Simulation summary

At the RPBE level, Dy3Ni4Si4(107) (space group Immm) shows an adsorption energy of intact N2 (RPBE) of -0.55 eV.
At the r2SCAN level, Nb3N2(131) (space group C2/m) shows a γ_surf of 1.70 J m⁻².
At the r2SCAN+rVV10 level, Pd3Se4 (space group C2/m) shows a mass density of 7.79 g/cc, a decomposition energy (negative if stable) of 32 meV/atom, a cohesive energy of 3.77 eV per atom and a N(EF) of 0.41 per eV per atom.
According to HSE06, Ba3AlN3 (space group P6_3/m) has a calculated energy gap of 1.11 eV.
According to r2SCAN+rVV10, La2Sn2O7 (space group C2/m) has a magnetic moment per atom of 0.00 μB/atom.
At the r2SCAN+rVV10 level, Sc3Te2Se (space group C2/m) shows a modulus of rigidity (G) of 39 GPa and an elastic modulus of 100 GPa.
At the G0W0 with spin-orbit coupling level, CdZn2S3 (space group Cc) shows a calculated energy gap of 3.13 eV.
At the revTPSS level, Nb5Ga3 (space group I4/mcm) shows a magnetic moment per atom of 0.00 μB/atom.
According to r2SCAN, ZrNb3C4 (space group Cmmm) has a mass density of 7.45 g/cc, a decomposition energy (negative if stable) of 9 meV/atom, a cohesive energy of 7.67 eV per atom and a N(EF) of 0.36 per eV per atom.
According to HSE06, laihunite (Fe3Si2O8) has a formation energy from the elements of -2.23 eV per atom.
According to HSE06, chalcopyrite LiAlTe2 has a calculated minimum direct band gap of 3.12 eV, a calculated Eg (with SOC) of 2.88 eV, a mass density of 4.00 g/cc and a decomposition energy (negative if stable) of -54 meV/atom.
At the r2SCAN level, Sr2LaPt (space group Pnma) shows a volume per atom of 36.8 Å³/atom.
At the BEEF-vdW, on RPBE's structures level, Ti5VC3(001) (space group C2/m) (slab: large) shows a BEEF-vdW hydrogen adsorption energy E_ads of -1.25 eV.
At the r2SCAN level, the (112) surface of Zr3GeO8 (space group I-42m) shows a γ_surf of 1.52 J m⁻².
At the r2SCAN level, Fe3CoAl4 (space group P4/mmm) shows a mass density of 5.66 g/cc, a decomposition energy (negative if stable) of 15 meV/atom, a cohesive energy of 4.44 eV per atom and a N(EF) of 0.23 per eV per atom.
At the r2SCAN level, MnGaAl (space group P4/nmm) shows a maximum local magnetic moment of 3.25 μ_B, a net magnetization of 0.00 T, an abs((N_↑ − N_↓)/(N_↑ + N_↓)) at EF of 0.00 % and a lowest energy among non-FM spin configurations, referenced to FM of -19 meV per magnetic atom.
According to r2SCAN, the (121) surface of Ca2Ni3Si5 (space group Ibam) (no spin) has a γ_surf of 1.37 J m⁻².
According to r2SCAN, Cu6Ge (space group R-3m) has a r²SCAN adsorption energy of F of -0.427 eV.
At the r2SCAN level, Tb3Au3Ga8(100) (space group Immm) shows a γ_surf of 1.04 J m⁻².
At the r2SCAN level, LiRu2B2 (space group P4/mbm) shows a modulus of rigidity (G) of 141 GPa and an elastic modulus of 356 GPa.
According to r2SCAN, TiSi (space group Cmcm) has a formation energy from the elements of -0.79 eV per atom. In the lab, TiSi (Pnma) shows a formation enthalpy of -39.2 kcal/mol (298 K).
According to r2SCAN, D019 Ti3In(10-10) (space group P6_3/mmc) has a γ_surf of 1.80 J m⁻².
According to r2SCAN+rVV10, Li2O (space group Fm-3m) has a formation energy from the elements of -2.01 eV per atom. In the lab, it shows a formation enthalpy of -598 kJ/mol (298 K, Kubaschewski thermochemical tables).
According to r2SCAN, NaSrAu2In2 (space group Pmn2_1) has a volume per atom of 24.9 Å³/atom.